Computed values

With DFT (PBEsol), we obtain for ordered Ge₀.₃₇₅Si₀.₆₂₅ (Pmm2) ((001) biaxial strain, ε = +3%) an energy relative to the unstrained cell of 17.05 meV/atom and a mean in-plane stress, positive in tension of 4.086 GPa.

Calculations on CuAu-I Al₀.₅In₀.₅As ((001) biaxial strain, ε = +1.2%) with DFT (PBE) yield an electron effective mass of 0.05 m_e.

Calculations on AgAl intermetallic (P6̄m2) ((0001) biaxial strain, ε = +1.6%) with DFT (PBE) yield a theoretical band gap of 0.00 eV.

Calculations on L12 Pd₃Fe with DFT (PBEsol) yield a density of states within about 0.2 eV of the Fermi level of 0.945 states/eV per atom, a mean Fermi velocity of 2.936 10⁵ m/s, a spin polarisation near the Fermi level of -47.71 %, a shear modulus (Hill average) of 78.07 GPa, a Young's modulus (Hill average) of 207.2 GPa and an elastic constant C11 of 263.4 GPa. In experiments on it, the C11 is 206 GPa (L12 ordered (Cu3Au type), 80 K).

Calculations on Cd₃Zn₂S₄Se (R3m) with DFT (PBE) yield a lattice constant a of 4.080 Å, a lattice constant c of 50.68 Å, a density of 4.604 g/cm³ and a mean distance to the nearest neighbour of 2.480 Å.

With GW (G0W0@PBE), we obtain for ZnTe (F-43m) a theoretical smallest direct gap of 2.270 eV. Experimentally, it has a band gap of 2.26 eV.

With DFT (PBEsol), we obtain for the tungsten molybdenum nitride W₂Mo₅N₇ (P6̄m2) ((0001) biaxial strain, ε = +3%) a volume of 10.4 Å³/atom.

With DFT (PBEsol), we obtain for the strontium hafnium oxide SrHfO₃ (Amm2) (remark: doubtful) an electron effective mass of 0.45 m_e.

Calculations on GeNbCSn (P3m1) with MACE-MPA-0 (machine-learned potential) yield an elastic constant C11 of 98.21 GPa, an elastic constant C12 of 80.93 GPa, an elastic constant C13 of 66.93 GPa, an elastic constant C33 of 100.5 GPa and an elastic constant C44 of -12.70 GPa.

Calculations on Cs₂Pt₃S₂Se₂ (Fmm2) (uniaxial strain ∥ [100]: -3%) with DFT (PBEsol) (remark: doubtful) yield an electron effective mass of 1.03 m_e.

With PET-OMat-S (machine-learned potential), we obtain for AgCo₃InBi intermetallic (P6̄m2) (remark: without LO-TO splitting) a highest zone-center phonon of 211 cm-1.

Calculations on ZrPtS₂Se₂ (Pm) (keeping the TiPtS₂Se₂ lattice) with DFT (PBEsol) (remark: doubtful: the gap is so narrow that the bands may be crossed or inverted) yield a theoretical smallest direct gap of 0.444 eV.

With DFT (r2SCAN), we obtain for CoAl2 (Cmmm) a density of states within about 0.2 eV of the Fermi level of 0.393 states/eV per atom.

Calculations on K2BaMgP2O8 (P-3m1) with HSE06@PBE yield a theoretical band gap of 7.32 eV.

Calculations on the titanium tungsten molybdenum silicide Ti₂WMoSi₄ (Pmm2) with DFT (PBE) (remark: doubtful: it includes the strain energy of another functional's geometry) yield a formation energy of -0.33 eV/atom.

Calculations on monoclinic ZrO₂ with vdW-DF-C09 yield a volume of 11.6 Å³/atom. When ZrO2 (P21/c) is measured, the volume is 11.73 Å³/atom (298 K, diffraction).

Calculations on PdFe intermetallic (Pm3̄m) with AM05 (remark: not the ground state) yield a density of states within about 0.2 eV of the Fermi level of 1.540 states/eV per atom, a mean Fermi velocity of 2.673 10⁵ m/s, a spin polarisation near the Fermi level of -84.57 % and a largest spin moment on one atom of 3.062 μB. As measured, PdFe (CuAuI type, P4/mmm) has an ordered moment of 2.85 μB (for Fe).

Calculations on InGaPAs (P3m1) (-2.4% biaxial strain in the (0001) plane) with DFT (r2SCAN) yield an energy relative to the unstrained cell of 13.67 meV/atom and a mean in-plane stress, positive in tension of -3.862 GPa.

Calculations on the magnesium zinc oxide Mg₂ZnO₃ (P3̄m1) (uniaxial strain ∥ [11̄00]: +1.6%) with DFT (r2SCAN) yield a mean transverse strain of -0.349 %.

Calculations on Sn6SSe2Te3 (C2) with DFT (PBE) (remark: doubtful) yield a lattice constant b of 13.43 Å.

Calculations on the ruthenium cobalt silicide RuCo₂Si₆ (P3̄m1) ((112̄0) biaxial strain, ε = +1%) with DFT (PBEsol) yield a density of states within about 0.2 eV of the Fermi level of 0.359 states/eV per atom and a mean in-plane stress, positive in tension of 2.689 GPa.

Calculations on CoPd3Ni2 (C2/m) (-4.5% uniaxial strain along [001]) with DFT (LDA) yield a lattice constant a of 13.59 Å, a lattice constant b of 2.700 Å, a lattice constant c of 4.213 Å, a density of 11.23 g/cm³, a mean distance to the nearest neighbour of 2.500 Å and a shortest distance from Pd to its first shell of neighbours of 2.499 Å.

Calculations on AlBN2 (P-4m2) (+2% biaxial strain in the (100) plane, other dimensions held) with DFT (r2SCAN) (remark: doubtful) yield a hole mass (harmonic mean over directions) of 0.718 m_e.

With HSE06@PBE, we obtain for the rubidium tin iodide Rb₂SnI₆ (Fm3̄m) a theoretical smallest direct gap of 0.825 eV.

With SCAN, we obtain for Hf2NbCN2 (I4mm) (on the lattice of Hf2ZrCN2) a density of states within about 0.2 eV of the Fermi level of 0.299 states/eV per atom.

With DFT (PBE), we obtain for ordered Ge₁.₅Si₁.₅N₄ (Pm) ((100) biaxial strain, ε = -0.75%) a longest distance from Ge to its first shell of neighbours of 1.865 Å and a strain normal to the (100) plane of 0.569 %.

With DFT (PBEsol), we obtain for the lithium cadmium zinc fluoride Li₂CdZnF₆ (R3) (remark: without LO-TO splitting) a highest zone-center phonon of 453 cm-1.

Calculations on the tantalum oxide TaO₂ (Fm3̄m) (at 6 GPa) with DFT (PBEsol) yield a lattice constant a of 4.926 Å, a density of 11.83 g/cm³ and a mean distance to the nearest neighbour of 2.133 Å. In the lab, TaO2 (phase not stated) at ambient pressure shows a density of 10 g/cm³ (tetragonal).

With DFT (PBEsol), we obtain for the cadmium oxide CdO (P4₂/mnm) a bulk modulus of 95 GPa. As measured, CdO (Fm-3m) has a bulk modulus of 140 GPa.

With DFT (PBE), we obtain for the titanium tungsten aluminum carbide Ti₃W₃Al₂C₄ (P3m1) a volume of 12.3 Å³/atom.

With DFT (PBEsol), we obtain for cubic BaTiO₃ (Pm3̄m) ((110) biaxial strain, ε = -3%) an energy relative to the unstrained cell of 29.97 meV/atom and a mean in-plane stress, positive in tension of -13.02 GPa.

Calculations on B2 CaHg with DFT (r2SCAN) yield an elastic constant C44 of 30.79 GPa, a Poisson's ratio (Hill average) of 0.263, a longitudinal speed of sound in a polycrystal of 3.131 km/s, a transverse speed of sound in a polycrystal of 1.776 km/s and an elastic Debye temperature of 197.1 K.